| formula | space group | case | theory | relative coherence contribution to the lattice thermal conductivity at 300 K (BTE, machine-learned potential) [%] | four-phonon scattering fraction for heat-carrying phonons at 300 K (BTE, MLIP) [%] | phonon mean free path at 50% cumulative lattice thermal conductivity at 300 K (BTE, machine-learning potential) [nm] | phonon thermal conductivity along a at 300 K from the BTE with MLIP force constants [W m⁻¹ K⁻¹] | lattice thermal conductivity along the b axis at 300 K from the Boltzmann transport equation with a machine-learning potential [W m⁻¹ K⁻¹] | c-axis κ_lat at 300 K from Boltzmann transport with a machine-learned force field [W m⁻¹ K⁻¹] | measured |
|---|---|---|---|---|---|---|---|---|---|---|
| Ni₄Na₃K₃O₈ | Cm, monoclinic | temperature: 300 | Boltzmann equation in PET-OMat, on a structure that the potential relaxed and DFT didn't | 41.58 | 16.7 | 1.4 | 0.46 | 1.00 | 2.11 | - |
| La₉AgSi₆O₂₆ | P3, trigonal | temperature: 300 | Boltzmann equation in PET-MAD, on a structure that the potential relaxed and DFT didn't | 49.49 | 13.8 | 9.4 | 0.95 | 0.95 | 1.25 | - |
| ZnRh2O4 | Fd-3m | temperature: 300 | Boltzmann equation in PET-MAD, on a structure that the potential relaxed and DFT didn't | 1.06 | 7.6 | 144.5 | 45.32 | 45.32 | 45.32 | - |
| Be₂GeO₄ | R3̄, rhombohedral | temperature: 300 | Boltzmann equation in PET-MAD, on a structure that the potential relaxed and DFT didn't | 1.78 | 2.9 | 237.4 | 25.86 | 25.86 | 39.77 | - |
| Sr4PbO5 | I4 | temperature: 300 | Boltzmann equation in PET-MAD, on a structure that the potential relaxed and DFT didn't | 24.83 | 15.5 | 6.0 | 1.86 | 1.86 | 2.01 | - |
| cadmium gallium oxide | R3m, rhombohedral | temperature: 300 | Boltzmann equation in PET-MAD, on a structure that the potential relaxed and DFT didn't | 28.00 | 13.0 | 4.9 | 1.81 | 1.81 | 2.22 | - |
| zinc tin diphosphide | I4̄2d, tetragonal | temperature: 300, grain: 20 | Boltzmann equation in PET-MAD, on a structure that the potential relaxed and DFT didn't | 0.51 | 15.0 | 366.5 | 35.09 | 35.09 | 34.88 | thermal conductivity = 4.2 W/(m K) (polycrystal, 300 K, flash thermal diffusivity) |
| CuK₂O₂ | Immm, orthorhombic | temperature: 300 | Boltzmann equation in PET-MAD, on a structure that the potential relaxed and DFT didn't | 8.22 | 17.2 | 4.7 | 1.49 | 2.69 | 6.42 | - |